{"formula": "4H-SnS2", "sg": "P63mc", "case": "at 3 GPa", "xc": "rev-vdW-DF2", "volume [Å3/atom]": 21.4}
{"formula": "normal spinel In2MgO4", "xc": "DFT-LDA", "volume [Å3/atom]": 12.7}
{"formula": "monoclinic TiHf2N2", "sg": "C2/m", "xc": "r2SCAN+D3(BJ)-ATM", "volume [Å3/atom]": 12.9}
{"formula": "rhombohedral Al7As2Sb5", "sg": "R3m", "case": "under uniaxial strain of +1% in the [11-20] direction", "xc": "DFT (r2SCAN)", "volume [Å3/atom]": 27.7}
{"formula": "Hf2CS MAX phase", "xc": "r2SCAN+SOC", "volume [Å3/atom]": 14.8}
{"formula": "orthorhombic OsP4", "sg": "C2221", "xc": "DFT (r2SCAN)", "volume [Å3/atom]": 15.6}
{"formula": "rhombohedral Cd3MgS2Se2", "sg": "R3m", "case": "at 6 GPa", "xc": "DFT-LDA", "volume [Å3/atom]": 23.4}
{"formula": "cubic SnCoLa3", "sg": "Pm-3m", "xc": "DFT (r2SCAN)", "volume [Å3/atom]": 29.5}
{"formula": "gamma-CuI", "sg": "F-43m", "case": "at 1 GPa", "xc": "DFT (PBEsol)", "volume [Å3/atom]": 25.7, "experiment": "CuI (F-43m) at ambient pressure: volume = 29.08 Å³/atom (diffraction)"}
{"formula": "tetragonal GaPd2Pt", "sg": "P4/mmm", "xc": "DFT (r2SCAN)", "volume [Å3/atom]": 14.7}
{"formula": "triclinic Hg6S2TeSe3", "sg": "P1", "xc": "PET-MAD-S 1.6 (machine-learned potential)", "volume [Å3/atom]": 29.4}
{"formula": "CdIrF6", "sg": "R-3", "xc": "DFT (PBEsol)", "volume [Å3/atom]": 14.1}
{"formula": "rhombohedral Hf2PbSnO6", "sg": "R3m", "xc": "SevenNet-0 (machine-learned potential)", "volume [Å3/atom]": 14.6}
{"formula": "orthorhombic Cu4CdZnO6", "sg": "Pmm2", "xc": "rMS-RPBEl", "volume [Å3/atom]": 11.5}
{"formula": "rhombohedral MoY3O6", "sg": "R-3", "xc": "DFT (PBEsol)", "volume [Å3/atom]": 13.8}
{"formula": "tetragonal SnOsBe", "sg": "I4mm", "xc": "DFT (r2SCAN)", "volume [Å3/atom]": 14.4}